Calculated properties

At the GW (G₀W₀@PBEsol) level, NiAs-type BaO in P63/mmc ((11-20) in-plane biaxial strain of -2.4%) shows a calculated energy gap of 3.67 eV. When unstrained BaO (Fm-3m) is measured, the band gap is 3.95 eV. At the WC level, cubic In5O8Sr in F-43m shows a calculated energy gap of 0.00 eV. At the HSE06@PBE level, monoclinic Ge3O8Pb in C2/m (uniaxially strained by +1.6% along [010]) shows a calculated energy gap of 1.92 eV. According to MN15-L, tetragonal BiFeO3 in P4mm (uniaxially strained by +2.4% along [110]) has a calculated energy gap of 1.92 eV.